Calculated properties

r2SCAN meta-GGA predicts that Ag3Cu3Pt (Cmcm) (+1% (100) biaxial strain, out-of-plane dimension fixed) has a computed band gap of 0.00 eV.
GGA-PBEsol predicts that ZrPd2In (Fm-3m) has a unit-cell edge length a of 6.533 Å, a ρ of 9.976 g/cm3 and a nearest-neighbor distance averaged over all atoms of 2.829 Å. In experiments on it, a = 6.569 Å (polycrystal, 295 K, powder X-ray diffraction).
r2SCAN+D3(BJ) gives SbAs3Se6 (P2_1/m) a computed direct gap Eg,dir of 0.797 eV.
HISS predicts that RuAl2 (Cmcm) has a bulk modulus B0 of 192 GPa.
r2SCAN meta-GGA predicts that Mg7Se5Te2 (R3m) (+1% uniaxial strain along [11-20]) has an average lateral strain of -0.332 %.
r2SCAN meta-GGA gives ZrVN2 (P3m1) (+1% biaxial strain in the (0001) plane) a N(E) within ~0.4 eV of EF of 0.582 states/eV per atom, an E_strain of 2.691 meV atom⁻¹ and an avg. in-plane stress (+ = tension) of 4.314 GPa.
GGA-PBEsol gives LaCmBr3Cl3 (P-6) (uniaxially strained by -1.5% along [11-20]) a highest spin moment of any atom of 6.729 μB, an E_strain of 0.767 meV atom⁻¹ and a uniaxial stress (+ tensile, − compressive) of -0.519 GPa.
GGA-PBEsol gives Au2In4Sn (I4mm) a cell volume per atom of 22.6 Å³ per atom.
vdW-DF2 predicts that Sc2SnGeSb2Te8 (Pm) (remark: doubtful: it includes the strain energy of another functional's geometry) has a formation enthalpy of -0.45 eV/atom.
mBJ gives InAl3BN5 (R3m) a mh* (harmonic average over directions) of 0.838 mₑ.
r2SCAN meta-GGA predicts that TiRuAl5 (P4/mmm) has a N(E) within ~0.2 eV of EF of 0.385 states/eV per atom.
rVV10 gives C4H10F4SiS2 (P2_1/c) (remark: without LO-TO splitting) an ω_max(Γ) of 3102 cm⁻¹.
DFT-LDA predicts that Ru3As (Pm-3n) (at the lattice parameters of Fe3As) has a N(E) within ~0.2 eV of EF of 1.163 states/eV per atom.
OFR2 predicts that Ir3Au (P4/mmm) has a N(E) within ~0.2 eV of EF of 0.797 states/eV per atom, an average Fermi velocity of 5.293 10⁵ m/s and a relative total energy (I4/mmm phase taken as zero) of -137.8 meV atom⁻¹.
GGA-PBEsol predicts that YAu2InAl (P4/nmm) (remark: doubtful) has a N(E) within ~0.2 eV of EF of 0.433 states/eV per atom.
HSE06 hybrid DFT predicts that LiZrRhSn (F-43m) has a computed direct gap Eg,dir of 2.388 eV.